Simulation summary

formula; space group; system; method; remark; result; observed
Ti2IrO5; C2/m; -; r2SCAN meta-GGA; -; "density of states within about 0.4 eV of the Fermi level 0.300 states/eV per atom; spin polarisation near the Fermi level 82.00 %; largest spin moment on one atom 0.483 μB"; -
Ir4Ga3Al; P4/mmm; neutral Al-on-Ga antisite (site 1 of 2), 32-atom cell; MS-PBEl; -; density of states within about 0.4 eV of the Fermi level 0.310 states/eV per atom; -
tetragonal ZnNiPtTi; I-4m2; Ta_Ti defect, 1-in-8 replacement; HSE06 hybrid DFT; -; density of states within about 0.4 eV of the Fermi level 0.515 states/eV per atom; -
orthorhombic Sc3P(010) surface; Pnma; 8.3 Å slab; HSE06 hybrid DFT; -; work function 3.3 eV; -
cubic perovskite strontium metasilicate; -; -; DFT (PBEsol); -; volume 10 Å³ per atom; SrSiO3 (C2/c): volume 14.92 Å³/atom (293 K, diffraction)
rhombohedral TiNiLa2O6; R-3; Ni_La (q = 0) defect, cell size N_atoms = 30; r2SCAN meta-GGA; not the ground state; "net spin moment of the cell 7 μB; largest spin moment on one atom 1.678 μB"; -
monoclinic Mo2SiGe3(010) surface; Cm; 8.2 Å slab; MACE-MPA-0 (machine-learned potential); -; surface energy 2.0 J/m²; -
TaNO; I41md; -; r2SCAN meta-GGA; -; bulk modulus 222 GPa; -
lonsdaleite germanium; -; Br_Ge defect, 1-in-48 replacement; DFT (PBEsol); -; substitution energy 1.9 eV; -
orthorhombic W2TaTi(010) surface; Imm2; 9.0 Å slab; r2SCAN meta-GGA; -; surface energy 2.8 J/m²; -
tetragonal Ni4SrP2(001) surface; P4_2/mnm; 3.5 Å slab; HSE06 hybrid DFT; doubtful; work function 3.2 eV; -
monoclinic Co2Fe(001) surface; C2/m; 7.9 Å slab; DFT (PBEsol); -; "mean distance to the nearest neighbour 2.335 Å; distance between the film's outermost nuclei 6.976 Å; shortest distance between two atoms 2.283 Å"; -
hexagonal Co3Si; P6_3/mmc; Li_Si defect, 16.7% Li-doped; r2SCAN meta-GGA; doubtful: the cells may be in different spin or electronic states, so their differences needn't come from the stated change; "lattice constant a 4.927 Å; lattice constant c 4.045 Å; mean distance from the doped site to its 12 nearest neighbours 2.461 Å; change in volume per atom 4.961 %"; -
tetragonal AlW; P4/nmm; -; r2SCAN meta-GGA; -; volume 15 Å³ per atom; -
orthorhombic AuPdMg3(010) surface; Cmcm; 7.9 Å slab; HSE06 hybrid DFT; doubtful: it includes the strain energy of another functional's geometry; surface energy 0.7 J/m²; -
monoclinic Hg3TeSe2; Pm; -; DFT-LDA; doubtful: it includes the strain energy of another functional's geometry; energy of mixing from HgSe and HgTe in the R3m structure 10.68 meV/atom; -
TiZrI4; -; V_I (q = 0) defect (site 2 of 4) in a sheet, cell size N_atoms = 36; r2SCAN meta-GGA; -; electron affinity 3.7 eV; -
tetragonal Ag2Pd9Sc; P4/mmm; Cu_Ag defect, 1-in-8 replacement; r2SCAN meta-GGA; -; substitution energy 0.0 eV; -
pyrite-type lead dioxide(001) surface; -; 5.4 Å slab; r2SCAN+rVV10; -; electron affinity 6.8 eV; -
tetragonal Al5NiY; P4/mmm; -; DFT-LDA; -; density of states within about 0.4 eV of the Fermi level 0.322 states/eV per atom; -
triclinic V3Nb2TiN6; P1; Vac_N (q = 0) defect (site 4 of 6), relative to the pure elements, supercell of 36 atoms; HSE06 hybrid DFT; doubtful: it includes the strain energy of another functional's geometry; formation energy 1.8 eV; -
rhombohedral sodium azide; R-3m; C_N defect (4-fold site), 1-in-39 replacement; BEEF-vdW; -; "net spin moment of the cell 1 μB; largest spin moment on one atom 0.387 μB"; -
MgPbBr4; P2/m; -; HSE06+D3; -; electron effective mass 0.56 electron masses; -
hexagonal Ti4N2PSb; P-6m2; -; r2SCAN meta-GGA; -; "lattice constant a 3.202 Å; lattice constant c 11.99 Å"; -
hexagonal AlNiGd; P-62m; -; DFT (PBEsol); without LO-TO splitting; highest zone-center phonon 308 cm⁻¹; -
rhombohedral MnAgSe2(11-20) surface; R3m; 3.7 Å slab; HSE06 hybrid DFT; "not the ground state; doubtful"; electron affinity 4.7 eV; -
monoclinic WLuSr2O6; C2/m; O_i (q = 0) defect, relative to the pure elements, supercell of 30 atoms; r2SCAN meta-GGA; -; formation energy -3.2 eV; -
Sc2In4TeS7; Pm; -; GAM; doubtful: it includes the strain energy of another functional's geometry; formation energy -0.7 eV per atom; -
La2Pd6B; R-3m; C substituting for B, 1 in 4; DFT (PBEsol); -; density of states within about 0.4 eV of the Fermi level 0.338 states/eV per atom; -
triclinic In7Sc3; P-1; Hf_Sc defect (next to 10 In and 2 Sc), 1-in-9 replacement; HSE06 hybrid DFT; -; density of states within about 0.4 eV of the Fermi level 0.406 states/eV per atom; -
rhombohedral Al2Ga2Rh3; R-3m; -; DFT (PBEsol); -; "elastic constant C33 284.5 GPa; elastic constant C44 22.00 GPa; Poisson's ratio (Hill average) 0.373; longitudinal speed of sound in a polycrystal 5.354 km/s; transverse speed of sound in a polycrystal 2.412 km/s; elastic Debye temperature 331.6 K"; -
tetragonal CuNiZr4(101) surface; P4/mcc; 4.0 Å slab; HISS+SOC; -; work function 3.5 eV; -